Calculated properties

We ran PET-MAD-S 1.6 (machine-learned potential) on tetragonal TiPd₂Sn (space group I4/mmm) and found that its volume is 16.5 Å³ per atom. When orthorhombic CdBe₂S₂Se (space group Imm2) is calculated with GGA-PBEsol, the static permittivity is 9.2. When monoclinic Bi₄Te₄SeS (space group P2/m) is calculated with HSE06+D3(BJ), the mean electron mass is 0.09 electron masses. When cubic lanthanum niobate (space group F-43m) is calculated with vdW-DF3-opt1 (remark: without LO-TO splitting), the top optical phonon is 919 cm⁻¹. In the lab, LaNbO4 (C2/c) shows a highest zone-centre phonon of 803 cm⁻¹ (at room temperature, by Raman spectroscopy, on a polycrystal). When hexagonal Ru₃Al₅ (space group P-6m2) is calculated with BEEF-vdW, the volume is 14.8 Å³ per atom. When zinc-blende beryllium sulphide (space group F-43m) (-0.5% equibiaxial strain in (111)) is calculated with GGA-PBEsol, the energy relative to the unstrained cell is 0.544 meV/atom and the mean in-plane stress, positive in tension is -1.180 GPa. We ran PET-MAD-S 1.6 (machine-learned potential) on chalcopyrite AgGaS2 (space group I-42d) (-0.75% uniaxial strain along [001]) (remark: without LO-TO splitting) and found that its top optical phonon is 347 cm⁻¹. Experimentally, unstrained AgGaS2 (I-42d) has a highest zone-centre phonon of 368 cm⁻¹ (a transverse E mode). We ran SCAN+rVV10 on monoclinic GaAl₃PAs₃ (space group Cm) and found that its energy of formation is -0.55 eV per atom. When tetragonal TiTa₂W₃ (space group P4/mmm) is calculated with AM05, the density of states within about 0.2 eV of the Fermi level is 1.058 states/eV per atom. When monoclinic Zn₇Sn₃ (space group C2/m) is calculated with r2SCAN meta-GGA (remark: doubtful: it relaxed to a cell whose proportions differ from the given one's by over 8%), the lowest optical phonon at the zone centre (negative if imaginary) is -42.36 cm⁻¹. We ran PET-OMat-S (machine-learned potential) on trigonal CV₂ (space group P-3m1) (uniaxially strained by +3% along [0001], zero transverse strain) and found that its lowest optical phonon at the zone centre (negative if imaginary) is 218.6 cm⁻¹. We ran r2SCAN meta-GGA on CaLaPdCu (space group Amm2) and found that its lattice constant a is 4.394 Å, its lattice constant b is 4.058 Å, its lattice constant c is 11.01 Å, its density is 5.906 g/cm³ and its mean distance to the nearest neighbour is 2.887 Å. We ran GGA-PBEsol on hexagonal Sr₂PdCuAs₂ (space group P-6m2) (remark: doubtful) and found that its resistivity from phonons at 300 K (in the basal plane) is 17.60 μΩ cm, its electron-phonon coupling constant λ is 0.270 and its electrons' mean free path at 300 K is 10.83 nm. We ran GGA-PBEsol on orthorhombic AuCd (space group Pnma) (remark: without LO-TO splitting) and found that its top optical phonon is 156 cm⁻¹. We ran GGA-PBEsol on NbW3 (space group Immm) and found that its density of states within about 0.2 eV of the Fermi level is 0.394 states/eV per atom, its mean Fermi velocity is 7.837 10⁵ m/s, its shear modulus (Hill average) is 128.9 GPa, its Young's modulus (Hill average) is 336.2 GPa, its Poisson's ratio (Hill average) is 0.304 and its longitudinal speed of sound in a polycrystal is 5.244 km/s. When tetragonal SrMg₄Ge₃ (space group P4/mmm) is calculated with DFT-LDA, the energy of formation is -0.43 eV per atom. When antiperovskite Ca3SnO (space group Pm-3m) is calculated with r2SCAN0, the volume is 22.3 Å³ per atom. Experiment gives it a volume of 22.59 Å³/atom (diffraction). When tetragonal BaAg₂Si₂ (space group I4/mmm) (+2% equibiaxial strain in (110)) is calculated with r2SCAN meta-GGA, the lattice constant a is 4.586 Å, the lattice constant c is 10.63 Å, the density is 6.084 g/cm³, the mean distance to the nearest neighbour is 2.724 Å, the shortest distance from Si to its first shell of neighbours is 2.389 Å and the longest distance from Si to its first shell of neighbours is 2.720 Å. When Na8SF6 (space group R-3) (on the lattice of Ag8SF6) is calculated with PET-MAD-S 1.6 (machine-learned potential) (remark: without LO-TO splitting), the top optical phonon is 349 cm⁻¹. We ran HSE06+BSE on hexagonal magnesium cyanamide (space group P6₃/mmc) (shear strain of +1.5% between the [1-100] and [11-20] directions) and found that its binding energy of the lowest direct exciton is 1.182 eV and its refractive index at 589 nm with excitons is 1.897. We ran GGA-PBEsol on Ti3Zn2NiInAl2 (space group Amm2) and found that its volume is 15.2 Å³ per atom. When Nb2Ni (space group I4/mcm) is calculated with GGA-PBEsol, the elastic constant C33 is 332.5 GPa, the elastic constant C44 is 67.59 GPa, the highest zone-centre vibration of the computed cell is 318.1 cm⁻¹, the Poisson's ratio (Hill average) is 0.358, the longitudinal speed of sound in a polycrystal is 5.767 km/s and the transverse speed of sound in a polycrystal is 2.714 km/s. We ran PET-OMat-S (machine-learned potential) on rhombohedral BaPdLiGa (space group R3m) and found that its lowest optical phonon at the zone centre (negative if imaginary) is 46.01 cm⁻¹. When triclinic Ba₄BiAs₃O₁₀ (space group P1) is calculated with GGA-PBEsol (remark: doubtful), the lattice constant a is 6.001 Å. When Hf2TiS4Se2 (space group P3m1) is calculated with rVV10, the calculated smallest direct gap is 0.250 eV. We ran PET-MAD-S 1.6 (machine-learned potential) on tetragonal CaAuAl (space group P4/nmm) and found that its shear modulus (Hill average) is 27.29 GPa, its Young's modulus (Hill average) is 71.18 GPa, its elastic constant C11 is 106.8 GPa, its elastic constant C12 is 30.00 GPa, its elastic constant C13 is 49.82 GPa and its elastic constant C33 is 74.23 GPa. When tetragonal YScIn₂N₄ (space group I4/mmm) is calculated with DFT-LDA, the volume is 12.4 Å³ per atom. When orthorhombic CaMg₃AsSe₂Cl (space group Immm) is calculated with WC (remark: doubtful: it includes the strain energy of another functional's geometry), the energy of mixing from Ca4AsSe2Cl and Mg4AsSe2Cl in the I4/mmm structure is 22.94 meV/atom. When Pd2AuSbSn (space group P3m1) is calculated with MACE-MPA-0 (machine-learned potential), the elastic constant C44 is 3.05 GPa and the Poisson's ratio (Hill average) is 0.460. We ran GGA-PBEsol on tetragonal AgPd₂Sn (space group P4mm) (remark: doubtful) and found that its mean Fermi velocity is 5.736 10⁵ m/s. When trigonal PbSi₅C₄Ge₂ (space group P3m1) is calculated with DFT-LDA (remark: doubtful: it includes the strain energy of another functional's geometry), the energy of formation is 0.44 eV per atom. When monoclinic Mo₃WSSe₇ (space group Pm) is calculated with r2SCAN meta-GGA (remark: doubtful: it includes the strain energy of another functional's geometry), the energy of formation is -0.74 eV per atom.